| formula | space group | system | theory | remark | result | experiment |
|---|---|---|---|---|---|---|
| Co2NiCu2 | Immm | - | PBEsol | - | density of states within about 0.2 eV of the Fermi energy 0.934 states/eV per atom; near-EF spin polarization -59.94 %; maximum local spin moment 1.547 μ_B | - |
| cubic Cs3Sb | Fm-3m | at 2 GPa | PBE | - | electron effective mass m* 0.35 m0 | - |
| SnBeSe2 | R-3m | - | PBEsol | - | mean atomic volume 19.9 Å^3/atom | - |
| SrAl2SnO6 | R32 | - | HSE06@PBE | - | calculated band gap Eg 2.19 eV | - |
| Ni3Zn3Pb2 | Pmm2, orthorhombic | - | LDA | doubtful: it includes the strain energy of another functional's geometry | heat of formation 0.11 eV atom⁻¹ | - |
| MnPd | C2/m, monoclinic | - | PET-OMat-S (machine-learned potential) | not the ground state | heat of formation -0.15 eV atom⁻¹ | - |
| Sr2HfPbO6 | Fm-3m, cubic | - | MACE-MPA-0+D3(BJ) (machine-learned potential) | - | heat of formation -2.74 eV atom⁻¹ | - |
| copper(I) selenide (Cu2Se) | Pn-3m, cubic | - | SevenNet-0+D3(BJ) (machine-learned potential) | - | mean atomic volume 23.3 Å^3/atom | Cu2Se (F-43m): volume = 16.60 Å³/atom (diffraction) |
| rock-salt lanthanum monoselenide | - | - | PET-OMAD-S (machine-learned potential) | - | mean atomic volume 27.3 Å^3/atom | volume = 27.60 Å³/atom (diffraction) |
| SnPbSi6 | R3m, rhombohedral | in the SnGeSi6 lattice | LDA | - | bulk modulus B 102 GPa | - |
| Hf2TiS3Se3 | Cm, monoclinic | biaxial ε∥ = -0.75%, (001) plane | r²SCAN+D3(BJ) | - | calculated direct band gap 0.490 eV | - |
| SrGeMoO6 | P312, trigonal | biaxial ε∥ = -1.5%, (11-20) plane | HSE06@PBE | - | calculated band gap Eg 3.66 eV | - |